We ran GFN1-xTB (tight binding) on FeSi-type CoSi ((001)-plane biaxial strain: +1.5%) and found that its average volume per atom is 11.7 A^3/atom. We ran MACE-MPA-0 (machine-learned potential) on VSiC2 (#156) and found that its average volume per atom is 11.1 A^3/atom. We ran EAM (force field) on FeNi2 (#139) ((001)-plane biaxial strain: +1.6%) and found that its average volume per atom is 10.6 A^3/atom. We ran MACE-MPA-0 (machine-learned potential) on zinc-blende MgS and found that its average volume per atom is 23.2 A^3/atom. In experiments on MgS (Fm-3m), the volume is 17.61 Å³/atom (diffraction). We ran MACE-MPA-0 (machine-learned potential) on ZnIn2SiO6 (#187) and found that its average volume per atom is 12.2 A^3/atom. We ran vdW-DF-C09 on Cu2PdH2 (#139) and found that its average volume per atom is 8.6 A^3/atom. We ran DFT-LDA on AlB3N4 (P-4m2) and found that its average volume per atom is 6.8 A^3/atom. We ran MACE-MPA-0+D3(BJ) (machine-learned potential) on InSbSe2Te (#160) and found that its average volume per atom is 27.5 A^3/atom. We ran rev-vdW-DF2 on CdS (#194) and found that its average volume per atom is 20.7 A^3/atom. As measured, CdS (F-43m) has a volume of 24.81 Å³/atom (diffraction). We ran DFT (PBEsol) on Pb2ZrSnO6 (#99) ((100)-plane biaxial strain: -1.5%) and found that its average volume per atom is 13.8 A^3/atom. When 3R-TaS2 is calculated with PBE+D3(BJ), the average volume per atom is 18.7 A^3/atom. Measurements on TaS2 (Fmm2) find a volume of 35.06 Å³/atom (diffraction). We ran PET-OMat-S (machine-learned potential) on TaAl5 (#182) and found that its average volume per atom is 16.3 A^3/atom. We ran PET-MAD-S 1.6 (machine-learned potential) on InAlSbAs (#25) and found that its average volume per atom is 28.7 A^3/atom. We ran DFT (PBEsol) on GeSi3O8 (C2/m) (+1% biaxial strain in the (001) plane) and found that its average volume per atom is 8.3 A^3/atom. We ran GFN1-xTB (tight binding) on graphite (C) (#194) ((0001)-plane biaxial strain: -0.8%) and found that its average volume per atom is 8.4 A^3/atom. Experimentally, unstrained C (P63/mmc) has a volume of 8.82 Å³/atom (diffraction). When NiCo2Ge (#225) is calculated with RPBE, the average volume per atom is 11.8 A^3/atom. When CoNiAl3 (#160) ((0001)-plane biaxial strain: -1%) is calculated with PET-OMat-S (machine-learned potential), the average volume per atom is 13.4 A^3/atom. When CdSe (#63) is calculated with rev-vdW-DF2, the average volume per atom is 25.2 A^3/atom. Measurements on CdSe (P63mc) find a volume of 28.05 Å³/atom (diffraction). We ran DFT (PBE) on Nd2MnAs2 (Cmcm) and found that its average volume per atom is 23.8 A^3/atom. We ran PBE+D3(BJ) on Mo3WSe8 (#25) ((010)-plane biaxial strain: -1.5%) and found that its average volume per atom is 19.2 A^3/atom. We ran DFT (PBE) on Ti2NbVO8 (#35) (+3.6% axial strain in the [010] direction) and found that its average volume per atom is 11.2 A^3/atom. We ran DFT (PBEsol) on K6Si2O7 (P21/c) (+2.4% uniaxial strain along [010]) and found that its average volume per atom is 17.0 A^3/atom. In the lab, unstrained K6Si2O7 (P21/c) shows a volume of 17.05 Å³/atom (diffraction). When TaNbCN (#123) ((100)-plane biaxial strain: +2.4%) is calculated with BLYP, the average volume per atom is 11.9 A^3/atom. When Ni2SSe (#187) is calculated with DFT (PBE), the average volume per atom is 14.5 A^3/atom.